Simulation summary

Compound & Symmetry & System & Theory & Remark & Result & lab value \\
\hline
GaGeRh2Y & P4/nmm & - & r2SCAN meta-GGA & - & bulk modulus 148 GPa & - \\
Sn3S4Te2 & P3m1 & - & HSE06+D3(BJ) & - & density of states within about 0.2 eV of the Fermi level 0.149 states/eV per atom & - \\
Al3Mo4 & Fmmm & - & r2SCAN meta-GGA & - & calculated band gap 0.0 eV & - \\
Cu3O4Sn & Pmm2 & - & DFT (PBEsol) & - & net magnetic moment 0.0 μB/atom & - \\
HfSn2Te6 & - & atomically thin sheet & r2SCAN meta-GGA & - & work function 5.5 eV & - \\
C2N4O4Se3 & C2/c & - & DFT-LDA & - & mean electron effective mass 2.21 m_e & - \\
ClGaN & C2/m & - & rVV10 & - & density 2.508 g/cm³; mean distance to the nearest neighbour 2.170 Å; lattice constant a 5.901 Å; lattice constant b 5.896 Å; lattice constant c 9.494 Å; β of the conventional cell 107.2 ° & - \\
LuNbO6Sr2 & C2/m & with the lattice vectors of Sr2LaNbO6 & HSE06 hybrid DFT & - & mean distance to the nearest neighbour 2.176 Å; mean distance from the Lu site to its 6 nearest neighbours 2.275 Å & - \\
CO2 & P4_2/mnm & pressurized to 4 GPa & r²SCAN+D3(BJ) & - & volume 11 Å³/atom & CO2 (Pa-3) at ambient pressure: volume = 14.82 Å³/atom (150 K, diffraction) \\
Br5IIn2K2 & P1 & - & DFT-LDA & - & formation energy -1.4 eV/atom & - \\
Fe5Sn & P-3m1 & -1.5% biaxial strain in the (0001) plane & PET-OMat-S (machine-learned potential) & - & volume 13 Å³/atom & - \\
CdP2Si & I-42d & -0.75% (001) biaxial strain & HSE06 hybrid DFT & - & calculated band gap 2.1 eV & unstrained CdP2Si (I-42d): band gap = 2.2 eV \\
Ge2H12B2N2 & P21/c & at 3 GPa & r²SCAN+rVV10 & - & calculated smallest direct gap 3.806 eV & - \\
MnAgF6 & R-3 & on the lattice of ReAgF6 & r2SCAN meta-GGA & - & net magnetic moment 0.4 μB/atom & - \\
Al2Co3Ni & Cm & - & HISS & - & density of states within about 0.2 eV of the Fermi level 0.214 states/eV per atom; spin polarisation near the Fermi level -3.35 %; largest spin moment on one atom 1.852 μB & - \\
C2ClNO & P-1 & - & r²SCAN+D3(BJ) & doubtful & hole mass (harmonic mean over directions) 4.298 m_e & - \\
C4H6O2S2 & P-1 & - & r²SCAN+D4 & - & calculated smallest direct gap 2.839 eV & - \\
Ag2HfO6S & R3 & - & TPSS & - & volume 12 Å³/atom & - \\
CsH2PO4 & Fdd2 & - & HSE06 hybrid DFT & - & calculated band gap 7.0 eV & - \\
Rh2YZn3 & P6/mmm & - & DFT (PBEsol) & - & formation energy -0.5 eV/atom & - \\
tetragonal S2Si & I-42d & +3.6% shear, axes [110] and [001] & r²SCAN+D3(BJ)-ATM & - & energy relative to the unstrained cell 3.541 meV/atom; shear stress 1.451 GPa & - \\
O12Si2Y5 & C2/m & - & SevenNet-0 (machine-learned potential) & - & bulk modulus 159 GPa & - \\
Fe2PtTi3 & P4/mmm & - & r2SCAN meta-GGA & - & bulk modulus 205 GPa & - \\
AlMo5 & Cmmm & - & HISS & - & volume 15 Å³/atom & - \\
PdS6Ta2 & C2/m & +2% (100) biaxial strain & r²SCAN+D3(BJ) & - & lattice constant a 11.88 Å; lattice constant b 3.342 Å; lattice constant c 10.16 Å; density 6.111 g/cm³; mean distance to the nearest neighbour 2.404 Å; shortest distance from S to its first shell of neighbours 2.330 Å & PdS6Ta2 (C2/m): a = 11.787, b = 3.272, c = 9.971 Å (diffraction, on the paper's own axes) \\
Cu3NbS3Se & R3m & - & HSE06+BSE & - & binding energy of the lowest direct exciton 0.518 eV & - \\
MgMnSe2 & P-4m2 & -1% (001) biaxial strain & TASK & - & mean electron effective mass 1.66 m_e & - \\
antiperovskite InNSc3 & - & uniaxial [001] strain of +0.5% & AM05 & - & reflectance at 589 nm 52.60 %; refractive index at 589 nm 4.162; extinction coefficient at 589 nm 2.911; refractive index at 193 nm 1.127; extinction coefficient at 193 nm 2.037 & - \\
SSe9Zr5 & P3m1 & - & rVV10 & without LO-TO splitting & highest zone-center phonon frequency 296 cm-1 & - \\
InAlTe2 & Cm & - & SCAN & doubtful: it includes the strain energy of another functional's geometry & formation energy -0.4 eV/atom & - \\
Nb4Ti & I4/m & - & OFR2 & - & density of states within about 0.2 eV of the Fermi level 1.582 states/eV per atom & - \\
MoNb2Se8W & Pm & +2% (001) biaxial strain & r²SCAN+D3(BJ) & - & calculated band gap 0.0 eV & - \\